{"compound": "In3AlN4", "space_group": "P-43m", "method": "r2SCAN+rVV10", "computed band gap [eV]": 0.85}
{"compound": "GaPbIO6", "space_group": "P312", "system": "+1% biaxial strain parallel to (0001)", "method": "SCAN", "volume [Å³ per atom]": 14.0}
{"compound": "Cu5Ag", "space_group": "P-6m2", "method": "PET-OMAD-S (machine-learned potential)", "elastic constant C44 [GPa]": 41.67, "Poisson's ratio (Hill average)": 0.353, "longitudinal speed of sound in a polycrystal [km/s]": 4.699, "transverse speed of sound in a polycrystal [km/s]": 2.241, "elastic Debye temperature [K]": 324.2}
{"compound": "AlInWO6", "space_group": "P312", "method": "PET-OMat-S (machine-learned potential)", "volume [Å³ per atom]": 11.0}
{"compound": "CuGe2Bi3", "space_group": "Imm2", "method": "PBEsol", "density of states within about 0.2 eV of the Fermi level [states/eV per atom]": 0.221, "shear modulus (Hill average) [GPa]": 14.35, "Young's modulus (Hill average) [GPa]": 39.18, "Poisson's ratio (Hill average)": 0.365, "longitudinal speed of sound in a polycrystal [km/s]": 2.980, "transverse speed of sound in a polycrystal [km/s]": 1.373}
{"compound": "aluminium arsenate", "space_group": "I-4", "system": "+3% biaxial strain parallel to (001), zero out-of-plane strain", "method": "MS-PBEl", "energy relative to the unstrained cell [meV/atom]": 3.572, "mean in-plane stress, positive in tension [GPa]": 1.396}
{"compound": "MgRuCuSn", "space_group": "F-43m", "method": "PBEsol", "remark": "without LO-TO splitting", "highest zone-center phonon frequency [cm⁻¹]": 277}
{"compound": "ZrRhNiZn", "space_group": "F-43m", "method": "r²SCAN", "volume [Å³ per atom]": 14.7}
{"compound": "Ca6ZrSe8", "space_group": "Fm-3m", "system": "at 2 GPa", "method": "r²SCAN", "lattice constant a [Å]": 11.62, "density [g/cm³]": 4.076, "mean distance to the nearest neighbour [Å]": 2.821, "shortest distance from Zr to its first shell of neighbours [Å]": 2.725, "longest distance from Zr to its first shell of neighbours [Å]": 2.725, "change in volume [%]": -3.925}
{"compound": "VRh2Ga", "space_group": "Fm-3m", "method": "MS-PBEl", "volume [Å³ per atom]": 13.7}
{"compound": "ordered Mg0.5Zn0.5Se0.75Te0.25", "space_group": "R3m", "method": "PBEsol", "mean electron effective mass [electron masses]": 0.13}
{"compound": "manganese metagermanate", "space_group": "Pmma", "method": "r²SCAN", "remark": "not the ground state", "density of states within about 0.2 eV of the Fermi level [states/eV per atom]": 0.086, "spin polarisation near the Fermi level [%]": 81.51, "largest spin moment on one atom [μB]": 4.248, "experimental value": "MnGeO3 (orthopyroxene (enstatite type), Pbca): ordered moment = 4.37 μB (for Mn, 1.1 K, first Mn sublattice, neutron diffraction)"}
{"compound": "ordered Mn2FeSi0.5Ge2.5", "space_group": "Immm", "method": "PBEsol", "density of states within about 0.4 eV of the Fermi level [states/eV per atom]": 0.554, "spin polarisation near the Fermi level [%]": -16.60, "highest zone-centre vibration of the computed cell [cm⁻¹]": 365.4, "largest spin moment on one atom [μB]": 1.916, "energy of mixing from Mn2FeGe3 and Mn2FeSi3 in the Cmmm structure [meV/atom]": 16.49}
{"compound": "zinc-blende indium(III) nitride", "system": "uniaxial ε_[110] = +2%, ε⊥ = 0", "method": "r²SCAN", "computed band gap [eV]": 0.00, "experimental value": "unstrained InN (zincblende, F-43m): band gap = 0.61 eV (direct)"}
{"compound": "Cd4Zn3S5Te2", "space_group": "R3m", "system": "at 3 GPa", "method": "PET-MAD-S 1.6 (machine-learned potential)", "remark": "without LO-TO splitting", "highest zone-center phonon frequency [cm⁻¹]": 338}
{"compound": "MgHfIrAl", "space_group": "F-43m", "method": "BEEF-vdW", "bulk modulus [GPa]": 144}
{"compound": "MgZn2O3", "space_group": "I-4m2", "system": "-2.25% biaxial strain parallel to (110), zero out-of-plane strain", "method": "r²SCAN", "computed band gap [eV]": 2.04, "experimental value": "MgZn2O3 (alloy, P63mc): band gap = 3.99 eV (film, optical transmission)"}
{"compound": "ScAl2N3", "space_group": "I-4m2", "method": "PBEsol", "static dielectric constant": 10.3}
{"compound": "Sc2AlN", "space_group": "P6_3/mmc", "method": "LDA", "formation energy [eV per atom]": -1.40}
{"compound": "V8Pd", "space_group": "I4/mmm", "method": "r²SCAN", "volume [Å³ per atom]": 13.4}
{"compound": "MgHfN2", "space_group": "I4_1/amd", "system": "uniaxially strained by +2.4% along [100]", "method": "r²SCAN", "volume [Å³ per atom]": 11.2}
{"compound": "stannite copper manganese tin sulfide", "space_group": "I-42m", "system": "+1% biaxial strain parallel to (110)", "method": "r²SCAN", "strain normal to the (110) plane [%]": -0.822}
{"compound": "K2CaSn2S4", "space_group": "C2/m", "method": "AM05", "volume [Å³ per atom]": 30.5}
{"compound": "HfPdIn2", "space_group": "P4/mmm", "method": "rev-vdW-DF2", "remark": "without LO-TO splitting", "highest zone-center phonon frequency [cm⁻¹]": 162}
{"compound": "Cu2CrInO4", "space_group": "C2/m", "method": "r²SCAN", "remark": "not the ground state", "net magnetic moment [μB per atom]": 0.00}
{"compound": "Ta3Ni", "space_group": "Pm-3n", "system": "in the unit cell of Ta3Pd", "method": "EAM (force field)", "remark": "without LO-TO splitting", "highest zone-center phonon frequency [cm⁻¹]": 203}
{"compound": "ZrSn3O8", "space_group": "Immm", "method": "PBEsol", "shear modulus (Hill average) [GPa]": 88.48, "Young's modulus (Hill average) [GPa]": 230.5, "highest zone-centre vibration of the computed cell [cm⁻¹]": 750.6, "energy of mixing from SnO2 and ZrO2 in the P42/mnm structure [meV/atom]": 21.20, "Poisson's ratio (Hill average)": 0.302, "longitudinal speed of sound in a polycrystal [km/s]": 6.972}
{"compound": "Cd6MgS7", "space_group": "R3m", "method": "PBEsol", "volume [Å³ per atom]": 24.4}
{"compound": "NiSn", "space_group": "P6_3/mmc", "system": "uniaxially strained by -0.75% along [0001]", "method": "PET-MAD-S 1.6 (machine-learned potential)", "lowest optical phonon at the zone centre (negative if imaginary) [cm⁻¹]": 135.6}
{"compound": "BaSr2LaO4", "space_group": "Cm", "method": "HSE06", "computed band gap [eV]": 0.00}
{"compound": "Ni3Al2Bi", "space_group": "P-6m2", "method": "HISS", "remark": "without LO-TO splitting", "highest zone-center phonon frequency [cm⁻¹]": 325}
{"compound": "NiCuTe", "space_group": "F-43m", "system": "at 5 GPa", "method": "r²SCAN", "lattice constant a [Å]": 5.749, "density [g/cm³]": 8.735, "mean distance to the nearest neighbour [Å]": 2.489, "shortest distance from Te to its first shell of neighbours [Å]": 2.489, "longest distance from Te to its first shell of neighbours [Å]": 2.489, "change in volume [%]": -3.900}